DFT results

revPBE+D3 run on Li2MoO4 (space group R-3) (remark: of the electrons alone, at long wavelengths) finished: refraction index = 1.69, birefringence = 0.00416
DFT-LDA run on cubic perovskite barium iridium trioxide finished: m_spin(Ir) = 0.00 μ_B
r2SCAN+rVV10 run on YAu3 (space group Pmmn) finished: ΔEf = -0.75 eV atom⁻¹
r2SCAN+rVV10 run on diamond cubic Si (space group Fd-3m) finished: longitudinal sound velocity = 9.03 km/s, transverse elastic wave velocity = 5.42 km/s, Debye temperature (ΘD) = 654 K; vs measured: longitudinal speed of sound = 9 km/s (293 K), transverse speed of sound = 5.34 km/s, Debye temperature = 640 K (bulk value)
HSE06+D3 run on TiNiSb (space group F-43m) finished: ΔEf = -0.67 eV atom⁻¹
GGA-PBEsol run on Bi4GeTe7 (space group #164) finished: ΔEf = -0.19 eV atom⁻¹; vs measured: formation enthalpy = -191 kJ/mol (quantitative DTA)
B3LYP run on pyromorphite (lead chloride phosphate) finished: a-axis length = 10.262 Å, unit cell dimension c = 7.389 Å; vs measured: a = 9.97, c = 7.32 Å (apatite)
rVV10 run on tetravanadium heptoxide (V4O7) (space group #2) finished: net spin moment = 0.55 Bohr magnetons per atom
OFR2 run on chalcopyrite silver thioaluminate (space group #122) finished: a-axis length = 5.683 Å, unit cell dimension c = 10.334 Å; vs measured: a = 5.707, c = 10.28 Å (chalcopyrite, 298 K)
PBE+U run on inverse spinel cupric ferrite (space group #74) finished: static dielectric constant κ = 20.9; vs measured: CuFe2O4 (phase not stated): static permittivity = 11.1 (298 K, magnitude, at 172.5 MHz)
r²SCAN run on CaC2-type strontium acetylide finished: calculated min. direct gap = 2.79 eV
GGA-PBEsol run on calcium tantalum oxynitride (CaTaO2N) (space group #26) finished: a-axis length = 7.760 Å, lattice parameter b = 5.534 Å, unit cell dimension c = 5.646 Å